First-principles data

compound  space group  system  method  remark  bulk modulus [GPa]  measured
H$_2$Cd$_2$O$_3$  P-3m1  -  BEEF-vdW  -  35  -
Fe$_2$IrB$_3$  R32  -  PET-OMat-S (machine-learned potential)  -  284  -
lanthanum lutetium oxide  Imma  -  MACE-MPA-0 (machine-learned potential)  -  135  -
lead metaborate  Cccm  -  MACE-MPA-0 (machine-learned potential)  -  104  -
AlSbSe$_2$Te  P3m1  -  r²SCAN+D3(BJ)  -  38  -
Ca$_3$Mg$_3$In$_2$Ga  P-62m  -  PET-OMAD-S (machine-learned potential)  -  36  -
VMo5  Cmmm  -  GGA-PBEsol  -  268  -
Pt$_3$Fe$_2$Co  Pmm2  -  PET-OMat-S (machine-learned potential)  -  160  -
Ba$_4$PtLi  C2/m  -  PET-OMat-S (machine-learned potential)  -  9  -
HfWV$_2$C$_4$  C2/m  -  r²SCAN  -  295  -
MgTaPd$_6$  P4/mmm  -  HSE  -  168  -
ordered BaZnSe$_{1.5}$S$_{0.5}$  P1  -  PET-OMat-S+D3(BJ) (machine-learned potential)  -  26  -
CrPt$_2$  Cm  -  MACE-MPA-0 (machine-learned potential)  -  150  -
Sr2CuGe  R3m  -  r²SCAN  doubtful: differences from other cells or methods may come from unequal k-meshes, smearings or other settings  22  -
Ti₄CdSiC₂  P6̄m2, #187  using the Ti₄InSiC₂ cell parameters  GGA-PBEsol  -  147  -
ordered Cd$_{0.2}$Zn$_{0.8}$S$_{0.6}$Se$_{0.4}$  I-4m2  -  GGA-PBEsol  -  70  -
VFeGaC  P63mc  -  MACE-MPA-0 (machine-learned potential)  -  153  -
Mn2Fe3Co5  P4/mmm  -  GGA-PBEsol  -  209  -
AgAlS2  P3m1  -  PET-OMat-S (machine-learned potential)  -  76  -
Sc$_2$Co$_3$Al  P6$_3$/mmc  -  r²SCAN  doubtful: a missing or small moment may come from starting with too little spin, or none  148  -
scandia  P6$_3$/mmc  in the Ga$_2$O$_3$ lattice  HSE  -  351  unstrained Sc2O3 (Ia-3): bulk modulus = 198 GPa (single crystal, equation of state)
Ba2BiBr  R-3m  -  HSE  -  20  -
ScLiAlSn  Pmmm  in the ScAgAlSn lattice  HSE12s  -  58  -
KB$_2$AsO$_6$  R-3  -  HSE  -  74  -